DFT results

At the LDA level, Hf3NbCu4 in #123 (remark: doubtful) shows a magnetic moment of 0.00 μB per atom.
According to LDA, CoPt2Pd in P4/mmm has a magnetic moment of 0.70 μB per atom.
According to PBEsol, MnFeCo4Ga2 in #160 (R3m order with 50% unlike pairs) has a magnetic moment of 1.13 μB per atom.
At the PBEsol level, Co5PdAl6 in #65 (+0.5% uniaxial strain along [010]) shows a magnetic moment of 0.11 μB per atom.
At the BEEF-vdW level, CrAg4 in #2 shows a magnetic moment of 0.00 μB per atom.
According to HSE06, MgY2Ni9 in R3m (+1.5% biaxial strain in the (10-10) plane, other dimensions held) has a magnetic moment of 0.27 μB per atom.
At the optPBE-vdW level, YCrFeCoC in #47 (-4.5% biaxial strain in the (001) plane, other dimensions held) shows a magnetic moment of 0.25 μB per atom.
According to r2SCAN, MnAl in #123 (+3% uniaxial strain along [110], other dimensions held) has a magnetic moment of 1.35 μB per atom.
At the r2SCAN+SOC level, TiMnTe4 in #12 shows a magnetic moment of 0.57 μB per atom.
At the HSE06 level, MnBr3 in #148 (spins alternating (10-10) planes) shows a magnetic moment of 0.00 μB per atom.
According to TPSSh, Mg4MnCd3S4Te4 in #8 (+3% uniaxial strain along [010]) has a magnetic moment of 0.31 μB per atom.
According to HSE06, Mn2Co3PtNi2 in #25 (remark: doubtful: it relaxed to a cell whose proportions differ from the given one's by over 8%) has a magnetic moment of 2.07 μB per atom.
According to LDA, Co3Pd5 in #123 has a magnetic moment of 0.91 μB per atom.
At the LDA level, MnRh in Pm-3m (spins 120° spiral) shows a magnetic moment of 0.00 μB per atom.
At the MS-PBEl level, L12 CoPt3 (-0.5% uniaxial strain along [001]) shows a magnetic moment of 0.77 μB per atom. As measured, unstrained Co0.25Pt0.75 (Pm-3m) has a saturation moment per atom of 0.7 μB.
At the LDA level, GdLi2Au3 in #123 shows a magnetic moment of 1.18 μB per atom.
At the HSEsol level, Y2MnS4 in #227 (+3% uniaxial strain along [001]) shows a magnetic moment of 0.71 μB per atom.
At the LAK level, CrS in #194 (remark: not the ground state) shows a magnetic moment of 2.00 μB per atom.
At the WC level, W2MnRu3 in #123 (remark: not the ground state; doubtful) shows a magnetic moment of 0.09 μB per atom.
According to TASK, Sc2FeCo3 in #166 (-0.8% biaxial strain in the (0001) plane) has a magnetic moment of 0.82 μB per atom.
According to v2-sregTM, Y2CoCuO6 in #148 has a magnetic moment of 0.04 μB per atom.
At the r2SCAN level, HfMnCoPt in #47 (-1% biaxial strain in the (001) plane) shows a magnetic moment of 1.00 μB per atom.
At the PBEsol level, TiCr2AlC2 in #194 shows a magnetic moment of 0.21 μB per atom.
According to r2SCAN+SOC, La2Rh4FeBi3 in #115 (remark: not the ground state) has a magnetic moment of 0.28 μB per atom.
At the rev-vdW-DF2 level, Nb2Re2Se5Te3 in #156 shows a magnetic moment of 0.03 μB per atom.
According to PBEsol, FeAu2In in Pmmm (-1.5% uniaxial strain along [100]) has a magnetic moment of 0.00 μB per atom.
According to revTPSS, RhCu in #221 has a magnetic moment of 0.52 μB per atom.
At the PBEsol level, YUO4 in #123 shows a magnetic moment of 0.17 μB per atom.
According to HSE06, WCo4Ir4 in #8 has a magnetic moment of 0.93 μB per atom.
According to LAK, Fe4Pt5Ni in #123 (at 1.5 GPa) has a magnetic moment of 1.58 μB per atom.
At the PBEsol level, MnZnGa4O8 in #216 (-1% biaxial strain in the (111) plane) shows a magnetic moment of 0.36 μB per atom.
At the LDA level, Pt2Pd3Ni3 in #47 shows a magnetic moment of 0.42 μB per atom.